With DFT (PBEsol), we obtain for ZrTiGe2 [R-3m] an intrinsic resistivity at 300 K of 42.4 micro-ohm cm. With DFT (PBEsol), we obtain for rock-salt ScSb [Fm-3m] (at 1.5 GPa) an intrinsic resistivity at 300 K of 14.4 micro-ohm cm. With DFT (PBEsol), we obtain for L12 TaCo3 [#221] an intrinsic resistivity at 300 K of 11.5 micro-ohm cm. Calculations on sudburyite (palladium antimonide) with DFT (PBEsol) yield an intrinsic resistivity at 300 K of 14.4 micro-ohm cm. Calculations on Ru2GeSi [Fm-3m] with DFT (PBEsol) yield an intrinsic resistivity at 300 K of 4.5 micro-ohm cm. With DFT (PBEsol), we obtain for alpha-magnesium ((10-10)-plane biaxial strain: +1.5%) an intrinsic resistivity at 300 K of 3.9 micro-ohm cm. As measured, unstrained Mg (hcp, P63/mmc) has a resistivity of 4.46 μΩ cm (293 K). Calculations on alpha-tantalum ((001)-plane biaxial strain: +1%) with DFT (r2SCAN) yield an intrinsic resistivity at 300 K of 15.0 micro-ohm cm. In the lab, unstrained Ta (bcc, Im-3m) shows a resistivity of 12.4 μΩ cm (291 K). Calculations on cubic Laves phase NaAu2 with DFT (PBEsol) yield an intrinsic resistivity at 300 K of 8.6 micro-ohm cm. With DFT (PBEsol), we obtain for HfNbC2 [#164] (same cell size and shape as TaNbC2) an intrinsic resistivity at 300 K of 44.8 micro-ohm cm. Calculations on ZrW3Al2C2 [#156] with DFT (PBEsol) yield an intrinsic resistivity at 300 K of 26.3 micro-ohm cm. With DFT (PBEsol), we obtain for Mo2AsB [#187] (same cell size and shape as Mo2AsP) an intrinsic resistivity at 300 K of 35.4 micro-ohm cm. With DFT (PBEsol), we obtain for BaSn [#63] (remark: doubtful) an intrinsic resistivity at 300 K of 66.8 micro-ohm cm. With DFT (PBEsol), we obtain for InAuCuSb [#156] an intrinsic resistivity at 300 K of 9.6 micro-ohm cm. Calculations on rock-salt NbC [Fm-3m] with DFT (PBEsol) yield an intrinsic resistivity at 300 K of 18.0 micro-ohm cm. In the lab, it shows a resistivity of 20 μΩ cm. With DFT (r2SCAN), we obtain for hcp Cd [P63/mmc] an intrinsic resistivity at 300 K of 10.4 micro-ohm cm. In the lab, Cd (P63/mmc) shows a resistivity of 6.8 μΩ cm (polycrystal, 273 K, handbook value). With DFT (r2SCAN), we obtain for Cu [Fm-3m] (at 3 GPa) an intrinsic resistivity at 300 K of 1.6 micro-ohm cm. Experimentally, Cu (fcc, Fm-3m) at ambient pressure has a resistivity of 1.7 μΩ cm (bulk). With DFT (PBEsol), we obtain for L12 ZrIr3 [Pm-3m] an intrinsic resistivity at 300 K of 10.2 micro-ohm cm. Calculations on TiTaCu2 [#47] with DFT (PBEsol) yield an intrinsic resistivity at 300 K of 20.2 micro-ohm cm. With DFT (r2SCAN), we obtain for Ru3Mo [#221] an intrinsic resistivity at 300 K of 11.5 micro-ohm cm. With DFT (r2SCAN), we obtain for alpha-tantalum hemicarbide [#164] an intrinsic resistivity at 300 K of 14.0 micro-ohm cm. In experiments on Ta2C (P-3m1), the resistivity is 49 μΩ cm (293 K). Calculations on Zr2Ni [#140] ([100] axis strained uniaxially by -1.2%) with DFT (PBEsol) yield an intrinsic resistivity at 300 K of 64.2 micro-ohm cm. With DFT (PBEsol), we obtain for merenskyite (palladium ditelluride) an intrinsic resistivity at 300 K of 17.8 micro-ohm cm. When it is measured, the resistivity is 23 μΩ cm (single crystal, 295 K, electrical transport). With DFT (PBEsol), we obtain for cobalt(II) telluride (CoTe) [#194] an intrinsic resistivity at 300 K of 18.3 micro-ohm cm. With DFT (r2SCAN), we obtain for rock-salt lanthanum monosulfide [#225] an intrinsic resistivity at 300 K of 18.1 micro-ohm cm. In the lab, it shows a resistivity of 25 μΩ cm (cubic). Calculations on rock-salt yttrium monoselenide with DFT (r2SCAN) yield an intrinsic resistivity at 300 K of 43.7 micro-ohm cm. With DFT (r2SCAN), we obtain for CsCl-type YMg an intrinsic resistivity at 300 K of 31.3 micro-ohm cm. With DFT (r2SCAN), we obtain for AuIn2 [Fm-3m] an intrinsic resistivity at 300 K of 7.8 micro-ohm cm. Experiment gives it a resistivity of 6.3 μΩ cm (273 K). Calculations on B2 PdCu (P = 20 GPa) with DFT (r2SCAN) yield an intrinsic resistivity at 300 K of 3.1 micro-ohm cm. Experiment gives PdCu (Pm-3m) at ambient pressure a resistivity of 5.48 μΩ cm (polycrystal, 295 K, resistometry). With DFT (PBEsol), we obtain for NbTi2C3 [#164] an intrinsic resistivity at 300 K of 18.1 micro-ohm cm. With DFT (r2SCAN), we obtain for D022 titanium trialuminide [#139] (P = 6 GPa) an intrinsic resistivity at 300 K of 8.3 micro-ohm cm. In the lab, TiAl3 (I4/mmm) shows a resistivity of 20 μΩ cm (film, approximate value). With DFT (PBEsol), we obtain for HfZr2NbN4 [#187] an intrinsic resistivity at 300 K of 34.9 micro-ohm cm. With DFT (PBEsol), we obtain for hcp Sc [P63/mmc] (at 3 GPa) an intrinsic resistivity at 300 K of 39.8 micro-ohm cm. In experiments on Sc (α, P63/mmc) at ambient pressure, the resistivity is 56.2 μΩ cm (298 K).